Calculations on tetragonal Cd1 Pb1 Rb2 Te4 (I-42m, tetragonal) with HSE06 yield a calculated lowest direct band-gap energy E_dir of 1.216 eV and a hole eff. mass (directional harmonic avg.) of 0.727 m₀.

Calculations on trigonal Ca1 Cl6 Sb1 Tl1 (P312, trigonal) (on the lattice of CsCaSbCl6) with B3PW91 yield a calculated lowest direct band-gap energy E_dir of 4.634 eV.

Calculations on CdGa4Sb4Se (R3m) (+1.6% biaxial strain in the (0001) plane, other dimensions held) with HSE06 yield a calculated lowest direct band-gap energy E_dir of 0.595 eV, an energy difference ΔE with respect to the unstrained lattice of 5.278 meV per atom and an average in-plane stress (tensile positive) of 1.954 GPa.

With evGW@r2SCAN, we obtain for In2Al3N5 (C2/m) (+2% biaxial strain in the (001) plane) a calculated lowest direct band-gap energy E_dir of 3.313 eV.

Calculations on C4H3As3 (Pc) with LDA yield a calculated lowest direct band-gap energy E_dir of 2.059 eV.

Calculations on AlN (F-43m) with evGW0@r2SCAN yield a calculated lowest direct band-gap energy E_dir of 6.446 eV. Experimentally, AlN (F-43m) has a smallest direct gap of 5.93 eV (film, spectroscopic ellipsometry).

Calculations on Na2MgGeS4 (I-42m) with HSE06 yield a calculated lowest direct band-gap energy E_dir of 3.789 eV and a hole eff. mass (directional harmonic avg.) of 1.012 m₀.

Calculations on hexagonal Na1 Sc1 Te2 (P63/mmc, hexagonal) with evGW@r2SCAN yield a calculated lowest direct band-gap energy E_dir of 3.053 eV.

Calculations on trigonal Br6 Cd1 Sn2 (P-31m, trigonal) (on the lattice of Pb2CdBr6) with LDA yield a calculated lowest direct band-gap energy E_dir of 2.025 eV.

Calculations on trigonal Al2 Mg1 O6 Ti1 (P-3m1, trigonal) with HSE06 yield a calculated lowest direct band-gap energy E_dir of 1.231 eV.

With HSE06+D3(BJ), we obtain for Si2HCl5 (P21/c) (at 1 GPa) a calculated lowest direct band-gap energy E_dir of 5.965 eV and a hole eff. mass (directional harmonic avg.) of 2.436 m₀.

Calculations on monoclinic As1 Ga4 In3 P6 (Cm, monoclinic) with HSE06 yield a calculated lowest direct band-gap energy E_dir of 1.790 eV and a hole eff. mass (directional harmonic avg.) of 0.225 m₀.

Calculations on tetragonal Ag3 K2 Li1 O8 V2 (P-4, tetragonal) (+1% biaxial strain in the (001) plane) with evGW0@PBEsol yield a calculated lowest direct band-gap energy E_dir of 3.480 eV.

Calculations on monoclinic Ba1 O3 Pb2 (C2/c, monoclinic) (at 2 GPa) with GW (G0W0@HSE06) yield a calculated lowest direct band-gap energy E_dir of 3.047 eV and a median optical excitation energy of 6.537 eV.

Calculations on Rb2SBr4 (I4/mmm) (+4.5% shear strain between [100] and [001]) with evGW@r2SCAN yield a calculated lowest direct band-gap energy E_dir of 5.184 eV.

Calculations on cubic Ga1 Li1 Pt1 Ti1 (F-43m, cubic) with HSE06 yield a calculated lowest direct band-gap energy E_dir of 2.223 eV, a hole eff. mass (directional harmonic avg.) of 0.891 m₀ and a median optical excitation energy of 3.529 eV.

Calculations on AlIn2Se3 (P1) (+1.2% uniaxial strain along [010]) with GW (G0W0@r2SCAN) yield a calculated lowest direct band-gap energy E_dir of 2.029 eV.

Calculations on HgCd3Se2Te2 (R3m) (-3% biaxial strain in the (10-10) plane, other dimensions held) with r2SCANh yield a calculated lowest direct band-gap energy E_dir of 0.761 eV.

Calculations on GeF4 (C2/c) with vdW-DF-cx yield a calculated lowest direct band-gap energy E_dir of 6.036 eV.

Calculations on B1 zinc sulfide (-1.6% biaxial strain in the (001) plane) with HSE06 (remark: doubtful) yield a calculated lowest direct band-gap energy E_dir of 3.310 eV. Experiment gives unstrained ZnS (F-43m) a band gap of 3.7 eV (295 K, optical transmission).

Calculations on cubic cesium hexafluoronickelate(IV) (Fm-3m, cubic) with HSE06 yield a calculated lowest direct band-gap energy E_dir of 4.211 eV.

Calculations on tetragonal Cd1 F6 Li2 Mg1 (P4/mmm, tetragonal) with r2SCAN+D4 yield a calculated lowest direct band-gap energy E_dir of 5.814 eV.

With r2SCAN, we obtain for tetragonal calcium titanate perovskite (-4.5% biaxial strain in the (001) plane) a calculated lowest direct band-gap energy E_dir of 2.713 eV. Experiment gives unstrained CaTiO3 (orthorhombic perovskite, Pnma) a smallest direct gap of 3.5 eV (Gamma-Gamma, approximate).

With MS0, we obtain for rhombohedral Al1 Br1 S1 (R3m, rhombohedral) a calculated lowest direct band-gap energy E_dir of 3.469 eV.